| crystal | symmetry | system | theory | remark | result | observed |
|---|---|---|---|---|---|---|
| Pb$_2$CaCl$_6$ | #139 | - | DFT-LDA | - | V/N 26.1 Å3/atom | - |
| K$_4$HfCO$_6$ | #44 | - | GGA-PBEsol | - | electron effective mass 0.55 m₀ | - |
| ordered Ca$_{0.5}$Sr$_{0.5}$SnO$_3$ | #123 | at 3 GPa | GGA-PBEsol | - | calculated lowest direct bandgap 2.726 eV | - |
| zinc-blende ZnS | #216 | uniaxial strain ε = -1% along [111] | DFT-LDA | - | strain energy per atom 0.915 meV per atom | - |
| HfTa$_2$CN$_2$ | #164 | - | GGA-PBEsol | - | V/N 10.9 Å3/atom | - |
| chalcopyrite CdSiAs2 | I-42d | +4.5% biaxial strain in the (001) plane | r2SCAN meta-GGA | - | strain energy per atom 23.36 meV per atom; mean biaxial stress (tension positive) 3.299 GPa | - |
| ScPb$_2$NbO$_6$ | #25 | uniaxial strain ε = -0.8% along [010] | TPSS | - | strain energy per atom 0.590 meV per atom; applied uniaxial stress (σ > 0 for tension) -1.466 GPa | - |
| Hg2AsBr | P3m1 | - | PET-MAD-S 1.6 (machine-learned potential) | - | V/N 32.0 Å3/atom | - |
| Li2MgPb | Fm-3m | on the lattice of Li2CdPb | r2SCAN meta-GGA | - | lowest zone-center optical phonon frequency (negative if imaginary) 124.7 cm^-1 | - |
| NaCrN2 | I-42d | -0.8% biaxial strain in the (001) plane | GGA-PBE | - | density of states N(E) averaged over approximately E$_F$ ± 0.2 eV 0.391 states/eV per atom; spin polarization near the Fermi level 50.12 %; largest local spin magnetic moment μ$_{spin}$ 1.044 Bohr magnetons; strain energy per atom 0.602 meV per atom; mean biaxial stress (tension positive) -0.753 GPa | - |
| TaVN$_2$ | #156 | - | PET-OMAD-S (machine-learned potential) | - | lowest zone-center optical phonon frequency (negative if imaginary) 53.28 cm^-1 | - |
| WC-type MoP | - | - | r2SCAN meta-GGA | - | V/N 14.4 Å3/atom | volume = 14.35 Å³/atom (diffraction) |
| Ag | #229 | - | DFT-LDA | - | density of states N(E) averaged over approximately E$_F$ ± 0.2 eV 0.271 states/eV per atom; mean magnitude of the group velocity on the Fermi surface 13.96 10⁵ m/s | - |
| NbNiSi4 | F222 | - | SCAN | - | density of states N(E) averaged over approximately E$_F$ ± 0.2 eV 0.664 states/eV per atom | - |
| BC$_2$N | #25 | uniaxial strain ε = +3% along [010] | GGA-PBE | - | static dielectric constant 7.6 | - |
| CuPt-ordered In$_{0.5}$Ga$_{0.5}$P | - | - | TPSS | - | calculated lowest direct bandgap 0.862 eV | band gap = 1.8 eV (CuPt-ordered, 298 K, spontaneously ordered sample, approximate value) |
| MgGaAlO$_4$ | #74 | uniaxial strain ε = -0.8% along [100] | PET-OMAD-S (machine-learned potential) | - | strain energy per atom 0.468 meV per atom; applied uniaxial stress (σ > 0 for tension) -1.900 GPa | - |
| Ca$_2$ZnO$_2$Cl$_2$ | #139 | at 15 GPa | GGA-PBEsol | - | a-axis lattice constant 3.815 Å; lattice parameter c 13.38 Å; density 4.238 g/cm^3; average nearest-neighbour interatomic distance 2.221 Å; d$_{min}$(Zn–first shell) 1.907 Å; maximum first-shell bond length around zinc 1.907 Å | - |
| H$_2$NiO$_2$ | #156 | - | rev-vdW-DF2 | not the ground state | largest local spin magnetic moment μ$_{spin}$ 1.545 Bohr magnetons; ΔE relative to P$\bar{3}$m1 229.4 meV per atom | H2NiO2 (beta, brucite type, P-3m1): ordered moment = 2 μB (powder, for Ni, neutron diffraction) |
| ordered CdS$_{0.5}$Se$_{0.5}$ | #156 | - | HSE06+D3(BJ) | - | calculated band gap 1.74 eV | - |
| ZnAl$_2$S$_4$ | #82 | - | r2SCAN+rVV10 | - | calculated lowest direct bandgap 3.698 eV | - |
| Ag$_6$ZnSn | #25 | +2.4% isotropic strain within the (100) plane | AM05 | - | calculated band gap 0.00 eV | - |
| ordered AlP$_{0.5}$As$_{0.5}$ | #160 | ε$_{biax}$ = +1% in the (0001) plane, all other strains zero | GGA-PBEsol | - | strain energy per atom 2.493 meV per atom; mean biaxial stress (tension positive) 1.872 GPa | - |
| cubic SrTiO$_3$ | #221 | +3% isotropic strain within the (001) plane | GGA-PBEsol | - | lowest zone-center optical phonon frequency (negative if imaginary) -231.0 cm^-1; average ε$_∞$ 6.459 | unstrained SrTiO3 (Pm-3m): electronic permittivity = 6.1 (from refractive index squared) |